Computed values

Al3B3N5As [Cm] | r2SCAN+D3(BJ) | cell volume per atom: 12.4 Å^3/atom
YLu<sub>2</sub>TaO<sub>7</sub> [Cmcm], (001) biaxial strain, ε = +2.25% | HSE06 | lattice parameter along the a axis: 7.519 Å | unit-cell parameter b: 10.61 Å | lattice constant c: 7.320 Å | mass density: 8.324 g cm⁻³ | average nearest-neighbor distance: 2.093 Å | minimum distance from Y to its nearest neighbors: 2.295 Å
PbSnSTe [P4/mmm] | PET-MAD-S 1.6 (machine-learned potential) | formation energy from the elements: -0.41 eV atom⁻¹
LiAg<sub>3</sub>Cd<sub>2</sub>Ge<sub>2</sub>S<sub>4</sub>Se<sub>4</sub> [C2] | r2SCAN | electron band mass: 0.15 m_0
Zr2Ti2C3N [R-3m] | HSE06 (remark: doubtful: it includes the strain energy of another functional's geometry) | formation energy from the elements: -1.18 eV atom⁻¹
CaV<sub>2</sub>O<sub>4</sub> [Cmcm] | PBEsol+DMFT (remark: not the ground state) | largest long-lived d-shell local moment in the paramagnetic state: 0.864 μ_B | largest unscreened (instantaneous) d-shell local moment: 1.778 μ_B | m*/m<sub>band</sub>: 2.366
MnIrCoSn [F-43m] | PBEsol | lowest optical-branch frequency at the BZ center (negative for an imaginary mode): 167.0 cm⁻¹
CdSnS [P3m1], (0001) biaxial strain, ε = -1.2% | r2SCAN | out-of-plane strain ε<sub>⊥</sub> for the (0001) orientation: 1.113 %
Na4NpO5 [I4/m] | PBEsol | net magnetic moment μ: 0.10 μB per atom
Kr [Fm-3m] | PBEsol+D3(BJ)+SOC | theoretical VBM–CBM gap: 6.95 eV [experiment: Kr (solid, Fm-3m): band gap 11.62 eV (4.2 K, exciton absorption series limit)]
Bi<sub>2</sub>Sb<sub>4</sub>SeTe<sub>8</sub> [P3m1] | PET-OMat-S+D3(BJ) (machine-learned potential) | arithmetic mean of the Voigt and Reuss shear moduli: 17.65 GPa | polycrystalline Young's modulus (Hill): 45.02 GPa | elastic stiffness coefficient c<sub>11</sub>: 60.17 GPa | elastic stiffness coefficient c<sub>12</sub>: 17.31 GPa | elastic stiffness coefficient c<sub>13</sub>: 26.08 GPa | elastic stiffness coefficient c<sub>33</sub>: 42.31 GPa
Ba<sub>2</sub>CrNbO<sub>6</sub> [Fm-3m], +0.8% uniaxial strain parallel to [111] | HSE06 (remark: not the ground state) | theoretical VBM–CBM gap: 3.28 eV
lithium thioantimonate (Li<sub>3</sub>SbS<sub>4</sub>) [I4/mmm] | mBEEF | formation energy from the elements: -0.80 eV atom⁻¹
Hf<sub>2</sub>NbAl [Cmcm] | HSE06 | cell volume per atom: 19.4 Å^3/atom
CaAu5Si2 [Immm], -1% uniaxial strain along [010] | r2SCAN | DOS near E<sub>F</sub> (about ±0.2 eV): 0.294 states/eV per atom | strain energy: 0.879 meV per atom | stress along the uniaxial loading direction (positive for tension): -1.535 GPa
Na4Cd4P2BiSb [Pm], +1.12% shear strain between [100] and [010] | PBEsol | theoretical VBM–CBM gap: 0.00 eV
IrCo<sub>3</sub> [Pm-3m], at the lattice parameters of IrPd<sub>3</sub> | PBEsol+DMFT | largest long-lived d-shell local moment in the paramagnetic state: 1.640 μ_B | largest unscreened (instantaneous) d-shell local moment: 1.941 μ_B | m*/m<sub>band</sub>: 6.344
Pt2NiAgCo8 [P2/m], +1% uniaxial strain along [010] | HSE06 | theoretical VBM–CBM gap: 0.00 eV
CoAl2SO8 [Cmmm] | HSE06 | cell volume per atom: 8.3 Å^3/atom
lanthanum dicarbide (LaC<sub>2</sub>) [C2/c] | r2SCAN | DOS near E<sub>F</sub> (about ±0.2 eV): 0.309 states/eV per atom | arithmetic mean of the Voigt and Reuss shear moduli: 37.24 GPa | polycrystalline Young's modulus (Hill): 97.51 GPa | VRH Poisson's ratio: 0.309 | longitudinal sound velocity v<sub>l</sub> (polycrystalline): 5.083 km s⁻¹ | aggregate shear-wave velocity V<sub>S</sub>: 2.671 km s⁻¹
Sr2ZrPbO6 [P21/c] | MS1 (remark: doubtful: it includes the strain energy of another functional's geometry) | formation energy from the elements: -2.62 eV atom⁻¹
Hf<sub>2</sub>GaN [R-3m], -1.5% uniaxial deformation along [11-20], cell otherwise fixed | r2SCAN | theoretical VBM–CBM gap: 0.00 eV
MgRh<sub>4</sub>Al<sub>3</sub> [I4/mmm] | r2SCAN | mass density: 7.973 g cm⁻³ | average nearest-neighbor distance: 2.580 Å | lattice parameter along the a axis: 5.997 Å | lattice constant c: 11.97 Å
Ni<sub>2</sub>CuTe<sub>6</sub> [C2/m] | rVV10 | theoretical VBM–CBM gap: 0.00 eV
B20 chromium monogermanide [P2<sub>1</sub>3], +0.75% uniaxial strain parallel to [111] | PBEsol | lattice parameter along the a axis: 4.706 Å | mass density: 7.942 g cm⁻³ | average nearest-neighbor distance: 2.382 Å | minimum distance from Cr to its nearest neighbors: 2.378 Å | first-shell Cr bond distance (max.): 2.906 Å | mean transverse normal strain: -0.189 % [experiment: unstrained CrGe (FeSi type, P213): a = 4.78 Å]
NbGeC<sub>2</sub> [P3m1], (0001) biaxial strain, ε = +1% | r2SCAN | DOS near E<sub>F</sub> (about ±0.4 eV): 0.301 states/eV per atom | strain energy: 2.879 meV per atom | average in-plane stress (tensile positive): 3.667 GPa
Ti3VMoC5 [Cm] | HSE06 | cell volume per atom: 9.7 Å^3/atom
InNbO4 [P2/c], +1.6% uniaxial strain along [100], other dimensions held | PBEsol | electron band mass: 1.07 m_0
C<sub>6</sub>H<sub>6</sub>BIO<sub>2</sub> [P-1], under 1.5 GPa pressure | HSE06+D3 | theoretical VBM–CBM gap: 4.20 eV
Fe<sub>7</sub>InCN [P4<sub>2</sub>/mmc] | HISS (remark: doubtful: it includes the strain energy of another functional's geometry) | total-energy difference E − E(ordered F-43m): -27.33 meV per atom
C<sub>26</sub>H<sub>10</sub>F<sub>2</sub>N<sub>4</sub>S<sub>2</sub> [P-1], under 2 GPa pressure | HSE06+D3 | lattice parameter along the a axis: 6.794 Å | unit-cell parameter b: 7.593 Å | lattice constant c: 8.833 Å | mass density: 1.776 g cm⁻³ | average nearest-neighbor distance: 1.215 Å | minimum distance from H to its nearest neighbors: 1.077 Å [experiment: C26H10F2N4S2 (P-1): a = 7.163, b = 7.947, c = 9.111 Å (single crystal, 294 K, single-crystal X-ray diffraction, on the paper's own axes)]
PdPt<sub>4</sub> [C2/m], under 8 GPa pressure | OFR2 | DOS near E<sub>F</sub> (about ±0.2 eV): 1.765 states/eV per atom